Computed values

Experiment gives unstrained Cu2CdGeS4 (wurtz-stannite, Pmn21) a band gap of 2.0 eV (300 K, average or recommended value). Calculations on wurtzite-stannite Cu2CdGeS4 (Pmn21) (-1% biaxial strain in the (010) plane) with CAM-B3LYP yield a computed smallest direct gap of 4.629 eV.
Experiment gives N2 (Pa-3) an optical gap of 8.5 eV (film, 6 K, VUV absorption). With B1WC, we obtain for N (P21, no. 4) (at 2 GPa) a computed smallest direct gap of 8.761 eV.
Calculations on C34H44 (P-1, no. 2) (at 1 GPa) with vdW-DF2 yield a computed smallest direct gap of 1.511 eV.
With revM11, we obtain for Rb2K2AgAuAs2 (Pm) (on the lattice of Rb2K2AgAuP2) a computed smallest direct gap of 5.910 eV.
With DFT-PBEsol, we obtain for TlKI2 (R-3m, no. 166) (at 6 GPa) a computed smallest direct gap of 2.729 eV.
Calculations on In2MgSe4 (I-4, no. 82) with r²SCAN+D3(BJ) yield a computed smallest direct gap of 1.899 eV.
Calculations on CoPS (Pmn21) with hybrid DFT (HSE06) yield a computed smallest direct gap of 1.848 eV, a median energy of the optical transitions of 4.836 eV and an energy relative to the Pca21 structure of 5.23 meV/atom.
Calculations on LuLiO2 (I41/amd, no. 141) with hybrid DFT (HSE06) yield a computed smallest direct gap of 5.927 eV.
With GW (G0W0@r²SCAN), we obtain for Bi2Ba2O7 (C2/m, no. 12) ((010) biaxial strain, ε = -1.2%) a computed smallest direct gap of 3.178 eV.
Experimentally, TaBiBa2O6 (R-3) has a band gap of 3.2 eV (film, 40 nm, optical absorption). Calculations on rhombohedral TaBiBa2O6 (-1.6% [11-20] uniaxial strain) with DFT (LDA) (remark: doubtful: the cells may differ in a second way, such as a distortion that only some of them made, so their differences needn't come from the stated change) yield a computed smallest direct gap of 2.366 eV.
Calculations on scheelite-type WBaO4 (I41/a, no. 88) (-2.4% [001] uniaxial strain) with WC yield a computed smallest direct gap of 4.702 eV.
With r²SCAN0, we obtain for BiSn2SbS5 (Cmc21, no. 36) a computed smallest direct gap of 1.718 eV.
Calculations on HfMg2GeO6 (R3, no. 146) (+3.6% strain along [0001], no Poisson relaxation) with hybrid DFT (HSE06) yield a computed smallest direct gap of 5.713 eV, a hole mass (harmonic mean over directions) of 1.467 m_e, an energy relative to the unstrained cell of 10.08 meV/atom and a uniaxial stress, positive in tension of 8.764 GPa.
Calculations on CdMg2O3 (P2/m, no. 10) with DFT-PBEsol yield a computed smallest direct gap of 1.585 eV.
With PBEsol+D3(BJ), we obtain for B2S2O9 (C2) (at 3 GPa) a computed smallest direct gap of 7.903 eV.
Calculations on GaY6ScN8 (P3m1, no. 156) with SOGGA11-X yield a computed smallest direct gap of 3.790 eV and a median energy of the optical transitions of 8.814 eV.
Experiment gives unstrained TaLiO3 (R3c) a smallest direct gap of 4.9 eV (298 K). With GW (G0W0@PBE), we obtain for TaLiO3 (R-3c, no. 167) (under +2.25% shear between [0001] and [1-100]) a computed smallest direct gap of 4.681 eV.
Calculations on In5AlP4Sb2 (Pmm2) with LAK yield a computed smallest direct gap of 0.769 eV.
Calculations on C4Br2F6Te (C2/c, no. 15) (at the lattice parameters of C4Cl2F6Te) with r²SCAN+D3(BJ) yield a computed smallest direct gap of 2.737 eV.
Calculations on C6H12N2PdS4 (P-1, no. 2) ((100) biaxial strain, ε = -3%) with optB88-vdW yield a computed smallest direct gap of 2.214 eV.
With r²SCAN+D3(BJ), we obtain for Pt4SnS3Se7 (P3m1, no. 156) ((0001) biaxial strain, ε = -1.5%) a computed smallest direct gap of 0.822 eV.
With DFT-PBEsol, we obtain for alpha-Mg2C3 (+2% biaxial (001) strain at constant perpendicular cell length) a computed smallest direct gap of 2.419 eV.
Measurements on unstrained MgTe (F-43m) find a band gap of 3.5 eV (quoted in the Experimental column of Table 1). With TASK, we obtain for MgTe (F-43m, no. 216) (-4.5% [111] uniaxial strain) a computed smallest direct gap of 4.454 eV.
Calculations on Ga4ZnAs4S (R3m, no. 160) with DFT-PBEsol yield a computed smallest direct gap of 0.505 eV.